Calculated properties

Task: estimate the r2SCAN+rVV10 result for Cs₂AgCmBr₆ (space group Fm3̄m).
Answer: nearest neighbours (Ag–Br) 2.80 Å, nearest neighbours (Cm–Br) 2.83 Å and nearest neighbours (Cs–Br) 3.98 Å

Q: What does r²SCAN give for VCoSb (space group F-43m)?
A: The reflectance (450 nm) is 51 %, the reflectance (550 nm) is 47 %, the reflectance (633 nm) is 48 % and the reflectance (650 nm) is 48 %.

Q: What does r2SCAN+rVV10 give for Ba₂MgAs₂ (space group Cmc2₁)?
A: The shear modulus is 23.3 GPa, the Young's modulus is 58.2 GPa, the Poisson ratio is 0.25, the density is 4.62 g/cm³, the hydrostatic bulk modulus is 38.5 GPa and the universal anisotropy index is 0.38.

Q: What does r²SCAN give for Ce2PH4 (space group R-3m)?
A: The formation energy is -0.86 eV/atom.

Q: What does r²SCAN give for ScZr₄ (space group Imma)?
A: The unscreened plasma energy of free electrons is 2.83 eV, the least unscreened plasma energy over polarisations is 1.91 eV, the lowest plasmon is 8.47 eV, the sunlight absorbed by an opaque piece is 40 %, the daylight through a 10 nm film is 20 % and the width of hyperbolic range is 0.00 eV.

Q: What does r2SCAN+rVV10 give for Rb2Cr2US6 (space group C2/m)?
A: The field gradient Vzz (Rb) is -8.42 ×10²¹ V/m², the field gradient's asymmetry (Rb) is 0.13, the quadrupole coupling size (Rb) is 27.2 MHz, the highest NQR line (Rb) is 13.6 MHz, the field gradient Vzz (Cr) is -0.71 ×10²¹ V/m² and the field gradient's asymmetry (Cr) is 0.59.

Q: What does HSE give for EuSnF₇ (space group P2₁)?
A: The calculated least direct gap is 5.04 eV.

Task: estimate the r²SCAN result for LuMgAu₂ (space group Fm3̄m).
Answer: states at Fermi level with spin-orbit coupling 0.42 per eV per atom

Task: estimate the r2SCAN shifted to the HSE06 gap result for CuSnF₆ (space group C2/c).
Answer: refractive index at long wavelengths 1.48, electronic permittivity 2.19, refractive index at 589 nm 1.49, birefringence at long wavelengths 0.027, birefringence at 589 nm 0.029 and Abbe number 66

When MnAl2O4 (Fd-3m) is measured, the bulk modulus is 200 GPa (single crystal, Brillouin scattering).
Task: estimate the r2SCAN+U result for galaxite (manganese(II) aluminate).
Answer: gap slope with pressure 21.1 meV/GPa, calculated gap slope with log volume -4.20 eV, calculated least direct gap slope with log volume -4.20 eV, log moment slope with log volume 0.04 and hydrostatic bulk modulus 199 GPa

Task: estimate the HSE result for ScHfWO6 (space group P42nm).
Answer: sizes of the largest moments within atomic spheres (W) 0.43 μB

Task: estimate the r2SCAN + spin-orbit coupling result for K₄PH (space group C2/c).
Answer: valence spin splitting 0.00 meV, valence spin splitting coefficient α 0.00 eV Å, conduction spin splitting 0.00 meV and conduction spin splitting coefficient α 0.00 eV Å

Task: estimate the r²SCAN result for SrIn₅ (space group P6/mmm).
Answer: reflectance (450 nm) 79 %, reflectance (550 nm) 82 %, reflectance (633 nm) 83 % and reflectance (650 nm) 83 %

Q: What does r2SCAN+rVV10 give for Ag₄SnSe₄ (space group Cmcm)?
A: The mean Bader basin volume (Ag) is 21.7 Å³, the mean Bader basin volume (Sn) is 22.1 Å³ and the mean Bader basin volume (Se) is 29.4 Å³.

Task: estimate the r²SCAN result for Ba₃Sc₂MoO₉ (space group P3̄m1).
Answer: mean electron effective mass 1.30 m_e

Task: estimate the r2SCAN+rVV10 result for C12H14N2O (space group P21).
Answer: mean Bader charge (C) 0.21 e, mean Bader charge (H) 0.10 e, mean Bader charge (O) -1.21 e and mean Bader charge (N) -1.32 e

Q: What does r2SCAN+rVV10 give for C₁₇H₁₃Cl₂NO₄ (space group P1̄)?
A: The electron mass (at 10° from [110]) is 4.0 m_e, the electron mass (at 30° from [1−11]) is 19 m_e and the electron mass (at 8° from [011]) is 43 m_e.

Task: estimate the r2SCAN+rVV10 result for K₂FeSe₂ (space group Ibam).
Answer: formation energy -1.05 eV/atom

Task: estimate the r²SCAN result for Mn₆Zn₂CN (space group P4/mmm).
Answer: calculated band gap 0.00 eV

Task: estimate the r²SCAN result for Sc₂Co₅SiB₂ (space group P4/mbm).
Answer: field gradient Vzz (Sc) -3.05 ×10²¹ V/m², field gradient's asymmetry (Sc) 0.36, quadrupole coupling size (Sc) 16.2 MHz, highest NQR line (Sc) 3.43 MHz, field gradient Vzz (Si) 2.83 ×10²¹ V/m² and field gradient's asymmetry (Si) 0.00

Q: What does r2SCAN+U+rVV10 shifted to the HSE06 gap give for RbSrTiCl₆ (space group Cc)?
A: The calculated onset above band gap is 0.14 eV, the onset of direct absorption at 10 per μm is 4.71 eV, the direct absorption at 589 nm is 0.00 per μm and the efficiency of an ideal solar cell 0.5 μm thick by direct absorption is 2.4 %.

Task: estimate the HSE result for C₁₃H₈N₂O₅ (space group P1̄).
Answer: calculated band gap 3.77 eV

Task: estimate the r²SCAN result for ScRh₅In₄ (space group P4/mmm).
Answer: interband ε2 (0.5 eV) 29, interband ε2 (0.75 eV) 38, interband ε2 (1 eV) 32, interband ε2 (1.25 eV) 23, interband ε2 (1.5 eV) 18 and interband ε2 (2 eV) 16

Q: What does r²SCAN give for TiNb₂Pt (space group Ama2)?
A: The interband ε2 (3 eV) is 15 and the interband ε2 (5 eV) is 13.